Pt2Se4Zr (P63/mmc) by r2SCAN+rVV10 -> formation energy -0.73 eV per atom
HNb3Sb (P42/mmc) by DFT-r2SCAN -> formation energy -0.32 eV per atom
Cu4MgSb (F-43m) by DFT-r2SCAN -> formation energy -0.05 eV per atom
N2Nb2Zr (P63/mmc) by DFT-r2SCAN -> formation energy -1.29 eV per atom
MnO6Sn2 (P42/mnm) by r2SCAN+U -> formation energy -1.89 eV per atom
YZr3C2O2 (R-3m) by DFT-r2SCAN -> formation energy -1.98 eV per atom
AgAu2BiO (P-1) by r2SCAN+rVV10 -> formation energy -0.44 eV per atom
AuSr2Tl (Fm-3m) by DFT-r2SCAN -> formation energy -0.57 eV per atom
Bi2Cs3CuS5 (P2/c) by r2SCANh -> formation energy -0.87 eV per atom
Cs31O31Ti8 (P1) by r2SCAN+U -> formation energy -2.18 eV per atom
Mg3O5Sr2 (C2/m) by DFT-r2SCAN -> formation energy -2.90 eV per atom
Fe6InO18Rh5 (P3) by r2SCAN+U -> formation energy -1.40 eV per atom
FeNiAl2 (P4/mmm) by DFT-r2SCAN -> formation energy -0.47 eV per atom [experimental value: AlFe0.5Ni0.5 (alloy, Pm-3m): formation enthalpy -0.4612 eV/atom (high-temperature direct synthesis calorimetry)]
N4Pa3 (I-43d) by DFT-r2SCAN -> formation energy -1.60 eV per atom
MoN4Yb2 (Fddd) by DFT-r2SCAN -> formation energy -1.09 eV per atom
BMo3 (I-4m2) by DFT-r2SCAN -> formation energy -0.26 eV per atom
AuNbN2 (R-3m) by DFT-r2SCAN -> formation energy -0.47 eV per atom
AlFeSb (P3m1) by r2SCAN+rVV10 -> formation energy -0.13 eV per atom
Pt5Sr4 (Cmce) by DFT-r2SCAN -> formation energy -0.90 eV per atom
CaO4Ti2 (Cmcm) by DFT-HSE06 -> formation energy -3.14 eV per atom
Mn4Si3 (I-43d) by DFT-r2SCAN -> formation energy -0.16 eV per atom
CrGaMoTe4 (P3m1) by r2SCAN+rVV10 -> formation energy -0.31 eV per atom
Ca2WAl (P-1) by DFT-r2SCAN -> formation energy -0.06 eV per atom
K2NaMg4Ga4NH2O2F24 (P1) by DFT-r2SCAN -> formation energy -2.90 eV per atom